compound, space group, case, observed, functional, remark, result
NaBaP3O9, P212121, -, -, r2SCAN0, -, heat of formation -2.69 eV atom⁻¹
ZnCo2O4, Fd-3m, -, -, PBE+D3, the highest of several, longitudinal-optical (LO) phonon frequency at the Brillouin zone center 644 cm-1
Nb4AlC3, P63/mmc, -, -, LAK, -, bulk elastic modulus 219 GPa
CsGeB3O7, Pna21, r2SCAN-optimized structure, band gap 5.76 eV, "G0W0@r2SCAN, plus r2SCAN's shift by spin-orbit coupling", -, calculated minimum direct energy gap 8.32 eV
C15 HfV2, Fd-3m, -, volume 16.87 Å³/atom (diffraction), DFT-PBEsol, -, V/N 15.7 Å3/atom
trigonal SrGe2, -, -, volume 25.11 Å³/atom (diffraction), rVV10, -, V/N 26.4 Å3/atom
LuNi2B2C, I4/mmm, -, -, AM05, -, magnetic moment per atom 0.00 μ_B/atom
NaCl-type ThC, -, -, "formation enthalpy -29.6 kcal/mol (single crystal, 298 K)", rev-vdW-DF2, -, heat of formation -0.36 eV atom⁻¹
Yb-211 (BaYb2CuO5), -, -, "a = 12.065, b = 5.615, c = 7.057 Å (diffraction, on the paper's own axes)", DFT-PBEsol, -, lattice parameter a 11.944 angstrom; lattice parameter b 5.550 angstrom; c 7.073 angstrom
ZrSe3, P21/m, -, -, DFT-HSE06, -, heat of formation -1.23 eV atom⁻¹
SrMn2As2, P-3m1, -, -, optB88-vdW, -, heat of formation -0.62 eV atom⁻¹
θ-Fe4Al13, C2/m, -, -, r2SCANh, -, magnetic moment per atom 0.05 μ_B/atom
full-Heusler Co2TiSn, -, -, "formation enthalpy -154 kJ/mol, or -0.398 eV/atom (powder, 298 K, high-temperature direct synthesis calorimetry)", rVV10, -, heat of formation -0.34 eV atom⁻¹
FeB-type ZrSi, -, -, "a = 6.968, b = 3.778, c = 5.291 Å (diffraction, on the paper's own axes)", DFT-PBEsol, -, lattice parameter a 6.944 angstrom; lattice parameter b 3.772 angstrom; c 5.279 angstrom
orthoferrite SmFeO3, Pnma, -, formation enthalpy -2.834 eV/atom (compiled experimental thermochemistry), revPBE, -, heat of formation -2.23 eV atom⁻¹
olivine-type LiNiPO4, -, -, "a = 10.032, b = 5.852, c = 4.678 Å (olivine, powder XRD, on the paper's own axes)", RPBE, -, lattice parameter a 10.255 angstrom; lattice parameter b 6.020 angstrom; c 4.780 angstrom
half-Heusler TiCoSb, -, -, -, "r2SCAN+rVV10, corrected for spin-orbit coupling", -, heat of formation -0.67 eV atom⁻¹
Co2MnSn, Fm-3m, -, "ordered moment 0.75 μB (L2_1, for Co), ordered moment 4 μB (L2_1, for Mn)", DFT-r2SCAN, -, spin contribution to the Co magnetic moment 1.06 μ_B; spin contribution to the Mn magnetic moment 3.40 μ_B
cubic double perovskite Ba2MgWO6, -, -, -, DFT-r2SCAN, -, heat of formation -2.97 eV atom⁻¹
orthorhombic perovskite NdScO3, -, -, "static permittivity 27 (perovskite, polycrystal)", HSE06+D3, -, static k value 21.3
B20 PtAl, -, -, a = 4.864 Å (FeSi type (B20)), DFT-PBE, -, lattice parameter a 4.915 angstrom
Pb7Bi4Se13, C2/m, -, -, PBE+D3, -, heat of formation -0.48 eV atom⁻¹
otavite (CdCO3), R-3c, -, -, vdW-DF3-opt2, -, calculated minimum direct energy gap 3.71 eV
CrC6O6, Pnma, -, "a = 11.769, b = 11.092, c = 6.332 Å (diffraction, on the paper's own axes)", optB86b-vdW, -, lattice parameter a 11.488 angstrom; lattice parameter b 10.885 angstrom; c 6.183 angstrom